Calculated properties

monoclinic indium monoselenide (space group C2/m), two-dimensional structure, 2-layer slab
functional: hybrid DFT (HSE06)
calculated smallest valence-to-conduction band gap at the same k-point: 2.432 eV
experiment: bulk InSe (rhombohedral, R3m): smallest direct gap = 1.35 eV

germanium diselenide (GeSe₂) (space group I4̄2d), (110) face, film thickness 12.9 Å
functional: DFT-LDA
calculated smallest valence-to-conduction band gap at the same k-point: 1.389 eV
experiment: bulk GeSe2 (P21/c): band gap = 2.5 eV (crystalline)

CaMgSi (space group Pnma)
functional: hybrid DFT (HSE06)
calculated smallest valence-to-conduction band gap at the same k-point: 0.281 eV
experiment: band gap = 0.26 eV (photoemission)

hafnium titanate (HfTiO₄) (space group I4̄m2), (100) face, film thickness 3.9 Å
functional: HSEsol
calculated smallest valence-to-conduction band gap at the same k-point: 5.659 eV

SnGe₃ (space group R3m), (112̄0) face, film thickness: 4.2 Å, termination: H
functional: DFT-LDA
calculated smallest valence-to-conduction band gap at the same k-point: 2.028 eV

HfSiO4 (space group I41/amd), (110) surface, 9.3 Å film
functional: hybrid DFT (HSE06)
calculated smallest valence-to-conduction band gap at the same k-point: 6.107 eV

NaAuSe (space group P6₃/mmc), (112̄0) face, film thickness 8.8 Å
functional: hybrid DFT (HSE06)
calculated smallest valence-to-conduction band gap at the same k-point: 3.104 eV

cubic diamond (carbon), (111) face, film thickness: 10.3 Å, termination: H
functional: hybrid DFT (HSE06)
calculated smallest valence-to-conduction band gap at the same k-point: 3.384 eV
experiment: bulk C (Fd-3m): smallest direct gap = 7.3 eV (ultraviolet reflectance with Kramers-Kronig analysis)

half-Heusler TiPtGe (space group F-43m), (110) surface, 10.5 Å film
functional: PW91
remark: doubtful: the gap is so narrow that the bands may be crossed or inverted
calculated smallest valence-to-conduction band gap at the same k-point: 0.147 eV

HfSnS₄ (space group Pc), (010) face, film thickness 6.3 Å
functional: PBE0@PBE
calculated smallest valence-to-conduction band gap at the same k-point: 2.333 eV

Rh2O3(II)-type indium(III) oxide, (010) face, film thickness 8.3 Å
functional: DFT (PBEsol)
calculated smallest valence-to-conduction band gap at the same k-point: 0.384 eV
experiment: bulk In2O3 (cubic, Ia-3): band gap = 2.8 eV (direct)

CdZnSe2 (space group Pmc21), (010) surface, 7.2 Å film
functional: GLLB-SC
calculated smallest valence-to-conduction band gap at the same k-point: 2.867 eV
experiment: bulk CdZnSe2 (alloy, F-43m): band gap = 2.1 eV (experimental value quoted from Adachi's 2009 compilation)